Simulation summary

We ran PBEsol+SOC on an atomically thin sheet of WSeTe and found that its ionization energy is 4.62 eV. We ran DFT (LDA) on HFeSe2 in Pnnm and found that its density of states N(E) averaged over approximately EF ± 0.2 eV is 0.600 states/eV per atom, its spin polarisation in the vicinity of the Fermi level is 8.64 % and its maximum atom-resolved spin moment is 0.549 Bohr magnetons. Experiment gives Ge (Fd-3m) a volume of 22.64 Å³/atom (298 K, diffraction). When diamond-cubic Ge in Fd-3m is calculated with DFT-PBEsol, the average volume per atom is 22.8 Å^3/atom. Experiment gives Ni (Fm-3m) a volume of 10.94 Å³/atom (293 K, diffraction). When Ni in Fm-3m is calculated with DFT-r2SCAN, the average volume per atom is 10.5 Å^3/atom.